{"compound": "(001)-oriented orthorhombic CaCl2 surface", "space_group": "Pnnm, orthorhombic", "system": "10.3 Å thick film", "method": "PBEsol", "ionization potential [eV]": 6.8}
{"compound": "AlSb", "space_group": "F-43m", "system": "(110) surface, 10.9 Å film", "method": "PET-OMat-S (machine-learned potential)", "surface energy per unit area [J/m^2]": 0.5}
{"compound": "(001)-oriented α-PbO2-type SnO2 surface", "system": "10.5 Å thick film", "method": "LAK", "ionization potential [eV]": 7.6, "lab value": "SnO2 (rutile, P42/mnm): ionisation energy = 8.5 eV"}
{"compound": "ordered CuAl0.5Ga0.5Se2", "space_group": "I-4, tetragonal", "system": "Bi substitutional on Se, site fraction 1/16", "method": "PBE+D3(BJ)", "remark": "doubtful: it includes the strain energy of another functional's geometry", "substitution energy E_sub [eV]": 2.3}